DFT results

Cs$_4$Cu$_3$Ag [Pmm2], biaxial ε$_∥$ = -1%, (001) plane by HISS -> volume 43.2 Å³/atom
CdBe$_6$S$_7$ [R3m] by DFT-PBEsol -> elastic Debye temperature 551.2 K
SrMg2Y [Fm-3m] by PET-OMat-S (machine-learned potential) -> longitudinal speed of sound in a polycrystal 3.926 km/s, transverse speed of sound in a polycrystal 2.142 km/s, elastic Debye temperature 225.3 K
ordered Ga$_{0.2}$Al$_{0.8}$Sb [I$\bar{4}$m2] by DFT-PBEsol (remark: doubtful) -> mean lattice thermal conductivity at 300 K 28.75 W/(m K), lattice thermal conductivity across the c axis at 300 K 32.38 W/(m K), mean lattice thermal conductivity at 300 K with a single isotope of each element 29.20 W/(m K), long-wavelength refractive index (mean over directions) 3.597
Al$_2$RuCu [Fm$\bar{3}$m], same cell size and shape as Ti$_2$RuCu by DFT (r2SCAN) -> mean distance to the nearest neighbour 2.652 Å, mean distance from the Al site to its 8 nearest neighbours 2.652 Å
CaBiS$_2$Br [C2/m] by r2SCAN+rVV10 (remark: doubtful: it includes the strain energy of another functional's geometry) -> energy of formation -1.51 eV/atom
AuAlS$_2$ [P3m1] by r2SCAN+D4 (remark: doubtful: it includes the strain energy of another functional's geometry) -> energy of formation -0.73 eV/atom
bismuth cuprate [P4/ncc] by DFT (LDA) (remark: not the ground state; doubtful: it includes the strain energy of another functional's geometry) -> energy of formation -1.33 eV/atom
BaLuPd2P2 [C2/m] by HISS -> density of states within about 0.4 eV of the Fermi level 0.191 states/eV per atom
Ru2AuAl3 [P4/mmm] by rSCAN -> density of states within about 0.2 eV of the Fermi level 0.209 states/eV per atom
magnesium monoxide [R3m] by DFT (r2SCAN) -> density 2.824 g/cm³, mean distance to the nearest neighbour 1.973 Å, lattice constant a 3.256 Å, lattice constant c 23.23 Å, mean distance from the Mg site to its 4 nearest neighbours 1.975 Å; vs measured: MgO (periclase, cubic, Fm-3m): density = 3.6 g/cm³
CaLaIr [P3m1] by vdW-DF-C09 -> density of states within about 0.2 eV of the Fermi level 0.393 states/eV per atom, mean Fermi velocity 3.098 10⁵ m/s
CaCdO$_2$ [P3$_1$21] by PBEsol0+SOC -> calculated smallest direct gap 3.694 eV, shear modulus (Hill average) 23.34 GPa, Young's modulus (Hill average) 65.01 GPa, elastic constant C11 149.8 GPa, elastic constant C12 107.4 GPa, elastic constant C13 67.15 GPa; vs measured: Cd0.5Ca0.5O (alloy, Fm-3m): optical gap = 2.83 eV
PbGe2 [I41/amd] by DFT-PBEsol -> density of states within about 0.2 eV of the Fermi level 0.189 states/eV per atom, shear modulus (Hill average) 23.39 GPa, Young's modulus (Hill average) 60.28 GPa, elastic constant C11 80.63 GPa, elastic constant C12 25.26 GPa, elastic constant C13 36.67 GPa
Y$_6$In$_2$GaP$_3$ [C2/m], biaxial ε$_∥$ = -0.5%, (010) plane by DFT (r2SCAN) (remark: without LO-TO splitting) -> top optical phonon 314 cm-1
TaMo8 [I4/mmm] by DFT (r2SCAN) -> volume 15.9 Å³/atom
Cu$_2$ZrP$_2$ [P$\bar{3}$m1] by DFT (r2SCAN) -> density of states within about 0.2 eV of the Fermi level 0.121 states/eV per atom, shear modulus (Hill average) 68.39 GPa, Young's modulus (Hill average) 176.2 GPa, elastic constant C11 254.1 GPa, elastic constant C12 83.51 GPa, elastic constant C13 82.87 GPa
InGaAl3As5 [Imm2] by DFT-PBEsol -> volume 23.8 Å³/atom
Sr2MgPbTe4 [P2/m] by DFT-PBEsol -> energy of formation -1.13 eV/atom
Rb$_2$SBr$_4$ [I4/mmm] by hybrid DFT (HSE06) (remark: doubtful) -> hole mass (harmonic mean over directions) 6.826 m_e
GaAl2N3 [Immm], at 6 GPa by hybrid DFT (HSE06) -> calculated band gap 4.31 eV; vs measured: GaAl2N3 (alloy, P63mc): band gap = 4.87 eV (film, optical transmittance and reflectance)
LuAl [Pm-3m], +1.6% uniaxial strain along [001] by DFT (r2SCAN) -> density of states within about 0.2 eV of the Fermi level 0.371 states/eV per atom, mean Fermi velocity 6.902 10⁵ m/s, energy relative to the unstrained cell 0.722 meV/atom, uniaxial stress, positive in tension 0.593 GPa
In2YSi2 [I4/mmm] by TPSS (remark: doubtful: it includes the strain energy of another functional's geometry) -> energy of formation -0.07 eV/atom
hafnium(IV) oxide [Pa$\bar{3}$] by hybrid DFT (HSE06) -> volume 11.5 Å³/atom; vs measured: HfO2 (P21/c): volume = 11.53 Å³/atom (diffraction)
SrPtAl [P$\bar{6}$2m] by hybrid DFT (HSE06) -> volume 21.9 Å³/atom
TaW$_2$Ti [Pm] by PET-OMAD-S (machine-learned potential) -> lowest optical phonon at the zone centre (negative if imaginary) 116.5 cm⁻¹
La$_4$Ga$_2$Sn$_3$Ge$_3$ [C2] by WC (remark: doubtful: it includes the strain energy of another functional's geometry) -> energy of formation -0.65 eV/atom
AlGa$_5$Te$_6$ [Cm] by rVV10 -> hole mass (harmonic mean over directions) 0.178 m_e, shear modulus (Hill average) 14.96 GPa, Young's modulus (Hill average) 37.59 GPa, highest zone-centre vibration of the computed cell 339.1 cm⁻¹, energy of mixing from GaTe and AlTe in the C2/m structure -3.193 meV/atom, Poisson's ratio (Hill average) 0.256
InSnBi [F$\bar{4}$3m] by hybrid DFT (HSE06) -> volume 33.8 Å³/atom
SrSnP$_2$O$_8$ [C2/m] by mBEEF (remark: doubtful) -> hole mass (harmonic mean over directions) 2.097 m_e
CsRb3Br8 [Cm] by DFT-PBEsol -> mean electronic relative permittivity 3.970, long-wavelength refractive index (mean over directions) 1.993
MgZnSSe [R3m], at 0.5 GPa by DFT-PBEsol (remark: without LO-TO splitting) -> top optical phonon 384 cm-1